First-principles data

compound & space group & case & functional & result & lab value \\
\hline
cubic Hf$_{2}$N$_{4}$Si & Fd-3m, no. 227 & +3% biaxial strain in the (111) plane, other dimensions held & PBEsol & strain-induced change in total energy 34.90 meV per atom; average in-plane stress (σ$_{xx}$ + σ$_{yy}$)/2 (tensile > 0) 15.55 GPa & - \\
trigonal Al$_{2}$C$_{4}$Ti$_{3}$V$_{3}$ & P-3m1, no. 164 & - & PBEsol & mean density of states in a window of roughly ±0.4 eV centred on E$_{F}$ 0.391 states/eV per atom & - \\
omega-titanium & - & +0.5% uniaxial strain along [11-20] & PBE & unit-cell parameter c 2.830 Å; calculated density 4.624 g cm⁻³; mean NN distance 2.702 Å; min. Ti–1NN distance 2.638 Å; largest Ti–ligand distance in the first coordination shell 3.006 Å; average Poisson strain -0.128 % & unstrained Ti (α, hexagonal, P63/mmc): density 4.5 g/cm³; unstrained Ti (ω, P6/mmm): a = 4.625, c = 2.813 Å \\
rhombohedral ordered Hg$_{0.5}$Mg$_{0.5}$Te & R3m, no. 160 & - & r²SCAN & C$_{33}$ 61.47 GPa; C$_{44}$ 11.60 GPa; ν$_{H}$ 0.343; polycrystalline longitudinal sound velocity 3.136 km s⁻¹; aggregate shear-wave velocity V$_{S}$ 1.533 km s⁻¹; Θ$_{D}$ (elastic) 157.3 K & - \\
hexagonal Al$_{2}$C$_{2}$Hf$_{3}$Ti & P-6m2, no. 187 & - & PBEsol & mean density of states in a window of roughly ±0.4 eV centred on E$_{F}$ 0.346 states/eV per atom; energy difference ΔE with respect to the P3m1 ordered configuration -0.021 meV per atom & - \\
rhombohedral InN$_{8}$ScY$_{6}$ & R-3m, no. 166 & - & HSE06 & theoretical E$_{gap}$ 1.35 eV & - \\
ZrSiO4 & Cmmm & - & GW (G₀W₀@LDA) & theoretical smallest valence-to-conduction band gap at the same k-point 3.392 eV & - \\
orthorhombic CrHfN$_{4}$Ti$_{2}$ & Pmmm, no. 47 & +2% biaxial strain in the (001) plane, other dimensions held & rVV10 & theoretical E$_{gap}$ 0.00 eV & - \\
antifluorite Na2S & Fm-3m & -1.6% biaxial strain in the (001) plane & RPBE & average volume per atom 24.6 Å^3/atom & unstrained Na2S (Fm-3m): volume 23.39 Å³/atom (diffraction) \\
orthorhombic FeNi$_{6}$Pt & Pmm2, no. 25 & +2% biaxial strain in the (010) plane & MACE-MPA-0 (machine-learned potential) & strain-induced change in total energy 9.786 meV per atom; average in-plane stress (σ$_{xx}$ + σ$_{yy}$)/2 (tensile > 0) 6.628 GPa & - \\
CdHgZr2S6 & R32 & +1.6% biaxial strain in the (0001) plane & PET-OMAD-S (machine-learned potential) & average volume per atom 22.1 Å^3/atom & - \\
Au3In4Sn2 & P-3m1 & P-3m1 order with 67% unlike pairs & PBE & theoretical E$_{gap}$ 0.00 eV & - \\
monoclinic CNNb$_{2}$ & C2/m, no. 12 & -4.5% biaxial strain in the (001) plane & PBE & average volume per atom 10.4 Å^3/atom & - \\
trigonal ordered Sc$_{0.5}$In$_{0.5}$N & P3m1, no. 156 & - & PBE & ΔH$_{f}$ -0.80 eV/atom & - \\
orthorhombic cobalt monoboride (CoB) & Pnma, no. 62 & - & PBE & average volume per atom 7.8 Å^3/atom & volume 7.86 Å³/atom (diffraction) \\
HfTiGe2 & Pmma & - & optB88-vdW & average volume per atom 17.5 Å^3/atom & - \\